PBEsol+D3(BJ) gives SbSBr [C2/m] (at 2 GPa) a mean atomic volume of 23.1 Å³ per atom. Experiment gives SbSBr (Pnma) at ambient pressure a volume of 26.18 Å³/atom (diffraction).
N12 predicts that PbZnAg2Te4 [I-4, #82] has a mean atomic volume of 32.5 Å³ per atom.
PET-OMat-S (machine-learned potential) gives BVO4 [I-4, #82] a lowest q = 0 optical phonon frequency ν_opt (minus sign if imaginary) of 106.6 cm-1.
HSE06 hybrid DFT gives Zr3ZnN [Pmmm, #47] a lowest q = 0 optical phonon frequency ν_opt (minus sign if imaginary) of 101.4 cm-1.